Within r²SCAN+rVV10, CsAgAsSe<sub>3</sub> in C2/m, No. 12 is found to have an average Bader charge of Cs of 0.80 e, an average Bader charge of Ag of 0.25 e, an average Bader charge of As of 0.51 e and an average Bader charge of Se of -0.52 e. Within r2SCAN, MgIn<sub>2</sub> in C2/m, No. 12 is found to have a hyperbolic window width of 0.00 eV and a mean interband ε″ (800–2500 nm) of 72. Within r²SCAN+U, CoSeO3·2H2O in P21/c is found to have an energy separation to the next valence band of the same spin of 0.00 eV. Within r2SCAN, FeRhGa<sub>2</sub> in P4/mmm, No. 123 is found to have a reflectance at 450 nm of 48 %, a reflectance at 550 nm of 50 %, a reflectance at 633 nm of 54 % and a reflectance at 650 nm of 55 %. Sr<sub>2</sub>ScWO<sub>6</sub> in R-3, No. 148 was studied in r²SCAN+U, where its average QTAIM atomic volume of Sr equals 16.0 Å^3, its average QTAIM atomic volume of Sc equals 8.1 Å^3, its average QTAIM atomic volume of W equals 9.4 Å^3 and its average QTAIM atomic volume of O equals 13.3 Å^3. Mg<sub>6</sub>Au<sub>5</sub>As in Immm, No. 71 was studied in r2SCAN, where its D(E<sub>F</sub>) equals 0.32 per eV per atom. Within HSE06, FeRhF in P2/m is found to have a calculated energy gap of 0.0 eV. GaRuF<sub>6</sub> in R-3, No. 148 was studied in HSE06, where its calculated lowest direct bandgap equals 2.84 eV. Within r2SCAN, Mo2C in R-3m is found to have an unscreened Drude plasma energy of 6.12 eV, a minimum unscreened ħω_p over polarizations of 5.38 eV, a −Re(ε)/Im(ε) at a wavelength of 633 nm of 0.02, a solar absorptance at zero transmittance of 41 %, a fraction of daylight transmitted by a 10-nm-thick film of 26 % and a hyperbolic window width of 0.00 eV. Within r2SCAN, MnPt<sub>3</sub> in I4/mmm, No. 139 is found to have a cell volume per atom of 15 Å^3/atom. In experiments on MnPt3 (Pm-3m), the volume is 14.80 Å³/atom (diffraction). GaBF<sub>4</sub> in I-42m, No. 121 was studied in r2SCAN, where its average Bader charge of Ga equals 0.95 e, its average Bader charge of B equals 2.52 e and its average Bader charge of F equals -0.87 e. C<sub>12</sub>H<sub>16</sub>CdN<sub>2</sub>O<sub>8</sub> in C2/m, No. 12 was studied in r²SCAN+rVV10, where its average QTAIM atomic volume of N equals 13.6 Å^3, its average QTAIM atomic volume of H equals 3.9 Å^3, its average QTAIM atomic volume of Cd equals 14.9 Å^3, its average QTAIM atomic volume of C equals 9.2 Å^3 and its average QTAIM atomic volume of O equals 17.7 Å^3.